Calculated properties

Bi₃AsO₇ (space group P-1, #2) by SevenNet-0+D3(BJ) (machine-learned potential) => E_form -1.36 eV/atom
ordered Hf₀.₅Ti₀.₅O₂ (space group Pmmn, #59) by DFT-LDA (remark: doubtful: it includes the strain energy of another functional's geometry) => E_form -3.51 eV/atom [expt.: HfTiO4 (orthorhombic alpha-PbO2 type, disordered, Pbcn): formation enthalpy = -2034 kJ/mol (powder, 298 K, oxide-melt solution calorimetry with tabulated oxide enthalpies)]
ZnHgCdTe₃ (space group P3m1, #156) by DFT (PBE) => E_form -0.34 eV/atom
Ga₂PN (space group P-4m2, #115) by MACE-MPA-0 (machine-learned potential) => E_form -0.23 eV/atom